Computed values

PET-OMat-S (machine-learned potential) gives Sb-site Bi (Bi_Sb) (next to 3 S and 3 Te) in Sb2S2Te in No. 160 (1/14 substitution) (remark: doubtful: it includes the strain energy of another functional's geometry) an energy of substitution of -0.57 eV. HISS predicts that ordered K0.6Na0.4I in No. 71 has a calculated E_g of 5.06 eV. HSE06 hybrid DFT gives In-site Pb (Pb_In) in In3Pd4 in No. 148 (1/12 substitution) a density of states within about 0.4 eV of the Fermi energy of 0.268 states/eV per atom. MACE-MPA-0 (machine-learned potential) predicts that In3ZrHf3 in No. 176 has a heat of formation of -0.12 eV atom⁻¹. DFT (PBEsol) gives the (110) surface of GaZr3N in No. 63 (9.7 Å thick film) a work function Φ of 3.34 eV. DFT-LDA gives the (100) surface of Mn4UP2 in No. 136 (10.4 Å thick film) (remark: doubtful: the cells may be in different spin or electronic states, so their differences needn't come from the stated change) a density of states within about 0.2 eV of the Fermi energy of 1.636 states/eV per atom. vdW-DF2 gives a neutral Sc-on-Rh antisite (14-fold site) in Sc3Rh4Cu in R-3m (32-atom cell) a density of states within about 0.4 eV of the Fermi energy of 0.437 states/eV per atom. HSEsol gives the (010) surface of Zn2Zr4S in No. 12 (9.4 Å thick film) a calculated E_g of 0.00 eV. r2SCAN meta-GGA gives the (10-10) surface of GaAu2Mg in No. 194 (7.6 Å thick film) a nearest-neighbor distance averaged over all atoms of 2.645 Å, an extent of the slab's atomic coordinates along the surface normal of 6.066 Å and a shortest interatomic contact of 2.560 Å. rev-vdW-DF2 gives a neutral N interstitial in K2HfTaO6 in Fm-3m (40-atom cell) a density of states within about 0.4 eV of the Fermi energy of 0.216 states/eV per atom. PET-OMat-S (machine-learned potential) predicts that BiCoY6Sb in No. 174 has a transverse wave speed c_T in a polycrystalline solid of 2.135 km/s and a Debye temperature from elastic constants of 235.3 K. r2SCAN meta-GGA gives N-site P (P_N) (site 4 of 4) in Zr8N7 in No. 12 (1/14 substitution) a density of states within about 0.4 eV of the Fermi energy of 0.336 states/eV per atom. OFR2 gives a neutral N interstitial (N_i) in Sc2La3Ge3 in No. 193 (32-atom supercell) a density of states within about 0.4 eV of the Fermi energy of 0.896 states/eV per atom. r2SCAN meta-GGA predicts that Al substituting for Ru in RuB2 in Pmmn (1 in 8) has a density of states within about 0.4 eV of the Fermi energy of 0.254 states/eV per atom. HSE06 hybrid DFT gives the (0001) surface of Mo2TaTi2 in No. 166 (4.6 Å thick film) a work function Φ of 3.63 eV. r2SCAN meta-GGA gives the (111) surface of TaCs2I6 in No. 225 (6.6 Å thick film) a work function Φ of 3.80 eV. PET-OMat-S+D3(BJ) (machine-learned potential) predicts that rutile MgF2 in P42/mnm has a mean atomic volume of 11.1 Å³ per atom. Experimentally, MgF2 (P42/mnm) has a volume of 10.73 Å³/atom (diffraction). r2SCAN+SOC gives the (100) surface of Pt2La2Ca in No. 127 (4.0 Å thick film) (remark: doubtful: it includes the strain energy of another functional's geometry) a surface formation energy of 0.97 J m⁻². PET-OMat-S (machine-learned potential) gives NiZr2Si2 in No. 12 a heat of formation of -0.93 eV atom⁻¹. DFT (PBEsol) predicts that O-site Cl (Cl_O) in Cu3Ti3O in No. 227 (1/4 substitution) (remark: doubtful: two programs disagree under PBEsol) has an energy of substitution of 4.66 eV. BEEF-vdW gives V substituting for Fe in MnFe2Al in I4/mmm (1 in 16) (remark: doubtful: the moment doesn't fit the electron count, so bands are partly filled on this k-mesh) a total magnetization of the cell of 2.092 Bohr magnetons and a maximum site-projected spin moment of 2.223 Bohr magnetons. HSE06 hybrid DFT gives the (100) surface of Fe4ScAs2 in No. 136 (10.4 Å thick film) (remark: doubtful) a work function Φ of 4.71 eV. r2SCAN meta-GGA gives Ag4In4TeSe7 in P1 a heat of formation of -0.47 eV atom⁻¹. HSE06 hybrid DFT predicts that a (001) slab of AuPd8Fe2 (~12 Å thick, indexed on the ordered crystal's axes, outermost Pd replaced by Pt) (remark: doubtful: the cells may be in different spin or electronic states, so their differences needn't come from the stated change) has a magnetization M of 0.89 μ_B/atom.